Computed values

Calculations on ordered Hf0.25Zr0.75O2 (space group C2/c) with r2SCAN (remark: doubtful: it includes the strain energy of another functional's geometry) yield a relative energy E_rel (reference: P-4m2 ordering) of -0.396 meV per atom. With LAK, we obtain for strontium plumbate (SrPbO3) (space group Pm-3m) a polycrystalline longitudinal elastic wave velocity vl of 5.383 km/s, a speed of sound (shear waves, polycrystal) of 3.037 km/s and an elastic Debye temperature θD of 402.1 K. With r2SCAN, we obtain for ordered MgSe0.8Te0.2 (space group I-4m2) (remark: doubtful: it includes the strain energy of another functional's geometry) a formation energy from the elements of -1.37 eV atom⁻¹. With PBE, we obtain for 4H-silicon carbide (space group P6_3mc) (+4.5% (0001) biaxial strain, out-of-plane dimension fixed) (remark: without LO-TO splitting) an ω_max(Γ) of 848 cm^-1. In experiments on unstrained SiC (3-layer polytype, F-43m), the highest zone-centre phonon is 795 cm⁻¹ (Raman). Calculations on K4Sb2O5 (space group Amm2) (uniaxial [001] strain of -3.6%, laterally clamped) with PW91 yield a calculated energy gap of 0.00 eV. With PBEsol, we obtain for ReMo2 (space group Fmmm) a volume per atom of 15.1 Å³/atom. Calculations on Ni4AuAgSn4 (space group Pm) with optB88-vdW yield a volume per atom of 17.5 Å³/atom. Calculations on ReTaS4 (space group P-6m2) (under an applied pressure of 2 GPa) with rev-vdW-DF2 yield a calculated energy gap of 0.00 eV. With PBE, we obtain for TiSnBa2O6 (space group P4/mmm) ((001) in-plane biaxial strain of -3%) a volume per atom of 13.4 Å³/atom. With PBEsol, we obtain for Ru3PbO8 (space group C2/m) (uniaxial [001] strain of -3%, laterally clamped) a mean NN distance of 1.937 Å, a distance from oxygen to the closest atom in its first coordination shell of 1.888 Å and a longest O–neighbour distance in the first coordination sphere of 2.328 Å. Calculations on MgZnO2 (space group P3m1) (P3m1 order with 50% unlike pairs) with HSE06@PBE yield a calculated energy gap of 3.60 eV. When MgZnO2 (alloy, P63mc) is measured, the band gap is 4.5 eV (film). With PBEsol, we obtain for NiCoPd (space group P-6m2) a net spin moment of 0.99 μB per atom.